DFT results

formula  space group  case  method  remark  result  lab value
trigonal LiScSe2  P-3m1, no. 164  -  TASK  -  theoretical bandgap energy 1.90 eV  -
cubic KGaH4  F-43m, no. 216  -  r2SCAN  -  E_form -0.22 eV/atom  -
tetragonal ZnPb2HgS4  P-42m, no. 111  -  r2SCAN  -  V/N 28.4 Å^3/atom  -
cubic RuO2  Pa-3, no. 205  -  PET-OMAD-S (machine-learned potential)  -  polycrystalline longitudinal sound velocity 7.974 km/s; transverse acoustic velocity vT in polycrystalline form 4.439 km/s; Debye temperature from elastic constants 699.2 K  RuO2 (P42/mnm): Debye temperature = 587 K (single crystal, calorimetric, T^3 term of specific heat)
trigonal Na3ClF2  P-3m1, no. 164  -  B1WC  -  V/N 15.3 Å^3/atom  -
hexagonal ZrNiSi  P63mc, no. 186  keeping the TiNiSi lattice  PBEsol  -  electronic DOS in a window of about ±0.2 eV centered on the Fermi energy 0.258 states/eV per atom; intraband plasma frequency ωp (isotropic average) 2.298 eV; free-carrier plasma energy in the ab plane 2.488 eV; Drude ħω_p (c-axis component) 1.860 eV; direction-averaged ρλ 33.59 10⁻¹⁶ Ω m²; ρ0λ within the basal plane 32.09 10⁻¹⁶ Ω m²  -
ZrTiMoLi  F-43m  -  rev-vdW-DF2  -  electronic DOS in a window of about ±0.2 eV centered on the Fermi energy 0.731 states/eV per atom; average Fermi velocity 3.832 10⁵ m/s  -
triclinic GePb2SiC3Sn  P1, no. 1  -  r2SCAN  -  Pb–neighbour distance averaged over the 3 closest atoms 2.379 Å  -
tetragonal GaAl3P2Sb2  P-4m2, no. 115  +2% uniaxial deformation along [001]  MS-B86bl  -  elastic strain energy 1.400 meV atom⁻¹; axial stress under uniaxial loading (tensile positive) 1.533 GPa  -
rhombohedral Cd4Hg3S6Se  R3m, no. 160  under 1 GPa pressure  r2SCAN+rVV10  -  V/N 25.3 Å^3/atom  -
cubic CaIn3  Pm-3m, no. 221  -  LDA  without LO-TO splitting  highest optical phonon frequency at Γ 191 cm^-1  -
monoclinic La3Y3InGa2Ge3  C2, no. 5  -  HSE06  -  V/N 26.3 Å^3/atom  -
trigonal Al4NAs2P  P3m1, no. 156  -  PBEsol  -  incompressibility 88 GPa  -
trigonal BaAl2ZrO6  P-3m1, no. 164  -  PBEsol  -  effective mass of electrons 1.58 m_0  -
monoclinic AuInSTe  Cc, no. 9  -  PBEsol  -  effective mass of electrons 0.26 m_0  -
TaNbN2  Fmmm  -  PBEsol  -  V/N 12.5 Å^3/atom  -
tetragonal Ba2Cd4P2SbAs  I4mm, no. 107  -  r2SCAN  -  E_form -0.62 eV/atom  -
tetragonal MgRh2B2  I4/mmm, no. 139  -  HSE06  -  theoretical bandgap energy 0.00 eV  -
tetragonal Pt2FePd5  I4/mmm, no. 139  -  EAM (force field)  -  V/N 14.2 Å^3/atom  -
β-Ga2O3  C2/m  -1.5% biaxial strain in the (001) plane  HSE06  -  theoretical bandgap energy 4.25 eV  unstrained Ga2O3 (β, C2/m): band gap = 4.6 eV
monoclinic YScGeO5  C2/c, no. 15  -  PBEsol  -  harmonic mean of the directional hole effective masses 1.042 m_0; Γ-point frequency of the computational cell's topmost phonon branch 789.7 cm^-1  -
Cd3Zn4Se7  R3  -  PET-OMat-S (machine-learned potential)  -  E_form -0.67 eV/atom  -
tetragonal WRu2Cu  P4/mmm, no. 123  -  WC  doubtful: it includes the strain energy of another functional's geometry  E_form 0.22 eV/atom  -
hexagonal WSi2  -  -  revTPSS  doubtful: the gap is so narrow that the bands may be crossed or inverted  theoretical bandgap energy 0.04 eV  WSi2 (hexagonal, P6222): band gap = 0.4 eV (film, from temperature dependence of resistivity, resistivity versus temperature)